First-principles data

RhPdSi (rhodium palladium silicide) [P6̄2m, No. 189] by GGA-PBEsol → calculated energy gap 0.00 eV
Bi₂LaO₄I [P4/mmm, No. 123] by r2SCAN meta-GGA → calculated energy gap 1.59 eV
AgBiF4 [R-3m] by r2SCAN meta-GGA → calculated energy gap 2.86 eV
Lu₂InC (lutetium indium carbide) [P6₃/mmc, No. 194] by GGA-PBEsol → calculated energy gap 0.00 eV
Li2ZrF6 [C2/c] by HSE06 hybrid DFT → calculated energy gap 8.55 eV
WOBr₃ [Immm, No. 71] by HSE06 hybrid DFT → calculated energy gap 1.21 eV
Ta₂CsO₅F [Imma, No. 74] by HSE06 hybrid DFT → calculated energy gap 4.46 eV
Bi2Ti4O11 [C2/c] by DD-r2SCANH with spin-orbit coupling → calculated energy gap 3.99 eV; vs expt.: optical gap 3.24 eV (monoclinic, powder, UV-Vis diffuse reflectance)
BiCs₃TeO₆ [R3m, No. 160] by HSE06 hybrid DFT → calculated energy gap 2.90 eV
BaNO₂Cl [Pmmn, No. 59] by HSE06 hybrid DFT → calculated energy gap 3.74 eV
tetragonal YLiO₂ [I4₁/amd, No. 141] by HSE06 hybrid DFT → calculated energy gap 5.91 eV
Cs₂CuScI₆ (cesium copper scandium iodide) [Fm3̄m, No. 225] by DD-RSH-CAM with spin-orbit coupling → calculated energy gap 3.73 eV
InZrCl4F [Pmmn] by r2SCAN+rVV10 → calculated energy gap 2.57 eV
PtGeS [Pca2₁, No. 29] by HSE06 hybrid DFT → calculated energy gap 1.38 eV
SnB₂O₃F₂ [P31m, No. 157] by DD-RSH-CAM with spin-orbit coupling → calculated energy gap 7.14 eV; vs expt.: band gap 5.1 eV (powder, UV-vis reflectance)
LiBaCl₃ (lithium barium chloride) [Imma, No. 74] by HSE06 hybrid DFT → calculated energy gap 5.98 eV
NbCsO₂F₂ [Amm2, No. 38] by HSE06 hybrid DFT → calculated energy gap 4.00 eV
Rb₂PdH₄ (rubidium palladium hydride) [I4/mmm, No. 139] by r2SCAN+rVV10 → calculated energy gap 2.89 eV
TiLiNSe [Pmmn, No. 59] by HSE06 hybrid DFT → calculated energy gap 0.43 eV
Cs2Au3Zn3 [P3m1] by r2SCAN+rVV10 → calculated energy gap 0.00 eV
CsKPdC₂ (cesium potassium palladium carbide) [P3m1, No. 156] by HSE06 hybrid DFT → calculated energy gap 2.47 eV
LiSrBi intermetallic [P6̄m2, No. 187] by HSE06 hybrid DFT → calculated energy gap 0.62 eV
BaAg₂SiTe₄ [I222, No. 23] by HSE06 hybrid DFT → calculated energy gap 0.71 eV
TlPd3O4 [Fm-3m] by HSE06 hybrid DFT → calculated energy gap 2.65 eV